DFT results

When Zn$_2$SSe (P3m1, trigonal) (biaxially strained by +1.5% in the (0001) plane, cell otherwise fixed) is calculated with HSE06@PBE, the calculated minimum direct energy gap is 2.685 eV.
We ran r2SCAN meta-GGA on SnCaHf$_2$O$_6$ (Amm2, orthorhombic) (lattice fixed to that of SnSrHf$_2$O$_6$) and found that its calculated minimum direct energy gap is 3.687 eV.
When a sheet of Pb3GeSe4 is calculated with DFT (PBEsol), the calculated minimum direct energy gap is 0.941 eV.
When 4H-zinc(II) sulfide (P6$_3$mc, hexagonal) (input structure in space group P63mc) is calculated with HSEsol, the calculated minimum direct energy gap is 3.387 eV. In the lab, ZnS (P63mc) shows a band gap of 3.85 eV (4H).
When SnSi$_3$O$_8$ (Cmmm, orthorhombic) is calculated with HSEsol, the calculated minimum direct energy gap is 5.256 eV.
We ran r2SCAN+D3(BJ) on AlB$_2$N$_2$P (Cm, monoclinic) (biaxially strained by +1% in the (001) plane, cell otherwise fixed) and found that its calculated minimum direct energy gap is 1.485 eV.
We ran HSE06@PBE on MgZnSe$_2$ (Cm, monoclinic) (-1.2% strain applied along the [001] axis) and found that its calculated minimum direct energy gap is 2.811 eV.
We ran r2SCAN meta-GGA on MgZn3O4 (R-3m) and found that its calculated minimum direct energy gap is 2.322 eV. Experimentally, MgZn3O4 (alloy, P63mc) has a band gap of 3.83 eV (film, optical absorption).
When wurtzite BAs (P63mc) (+2% biaxial strain in the (0001) plane) is calculated with GW (G0W0@PBE), the calculated minimum direct energy gap is 2.350 eV. When unstrained BAs (F-43m) is measured, the smallest direct gap is 4.12 eV (298 K, ellipsometry).
We ran DFT (PBE) on ScGaAl$_2$N$_4$ (P3m1, trigonal) (biaxially strained by +1.5% in the (0001) plane, cell otherwise fixed) and found that its calculated minimum direct energy gap is 3.092 eV.
When Ta$_2$NbPO$_{10}$ (Amm2, orthorhombic) (lattice fixed to that of Ta$_2$NbVO$_{10}$) is calculated with PBE0, the calculated minimum direct energy gap is 5.284 eV.
When Li$_2$VNbO$_6$ (R$\bar{3}$, rhombohedral) is calculated with DFT (PBE), the calculated minimum direct energy gap is 1.370 eV.
When HfZrTi2O8 (P2) (+1.5% uniaxial strain along [010], other dimensions held) is calculated with r2SCAN meta-GGA, the calculated minimum direct energy gap is 3.534 eV.
We ran HSE06 hybrid DFT on In$_6$P$_5$As (P3m1, trigonal) and found that its calculated minimum direct energy gap is 0.943 eV.
We ran WC on Hf$_2$ZrTiO$_8$ (P2/m, monoclinic) and found that its calculated minimum direct energy gap is 2.413 eV.
We ran DFT (PBEsol) on Ge$_5$Si$_3$ (Pmm2, orthorhombic) (-0.75% strain applied along the [100] axis) and found that its calculated minimum direct energy gap is 0.478 eV.
When Mg2GeSiN4 (P21) (+0.5% biaxial strain in the (010) plane) is calculated with PBE+D3, the calculated minimum direct energy gap is 3.594 eV.
When Al$_3$As$_2$Sb (P3m1, trigonal) (+1% isotropic strain within the (10$\bar{1}$0) plane) is calculated with PBEsol+D3(BJ), the calculated minimum direct energy gap is 0.497 eV.
We ran PBE0@PBE on a sheet of PbZnTe2 (+0.5% biaxial strain in its plane) and found that its calculated minimum direct energy gap is 2.468 eV.
When Mg$_2$Cd$_2$P$_2$BrCl (C2, monoclinic) is calculated with HSE06@PBE, the calculated minimum direct energy gap is 2.700 eV.
When InGaN$_2$ (Pmn2$_1$, orthorhombic) (-1% isotropic strain within the (001) plane) is calculated with DFT (PBE), the calculated minimum direct energy gap is 0.323 eV. In experiments on In0.5Ga0.5N (alloy, wurtzite, P63mc), the band gap is 1.75 eV (film, 295 K, optical absorption).
We ran HSE06@PBE on Al3GaN4 (P3m1) and found that its calculated minimum direct energy gap is 4.457 eV. In the lab, Al0.75Ga0.25N (alloy, wurtzite, P63mc) shows a band gap of 5.25 eV (film, 300 K, deep-UV photoluminescence).
When indium(I) iodide (InI) (Cmcm, orthorhombic) is calculated with GW (G0W0@LDA), the calculated minimum direct energy gap is 2.065 eV.
We ran PBE0@PBE on demicheleite-(Cl) (bismuth sulfide chloride) (Pnma, orthorhombic) and found that its calculated minimum direct energy gap is 3.177 eV. When BiSCl (Pnma) is measured, the band gap is 1.89 eV (SbSI type).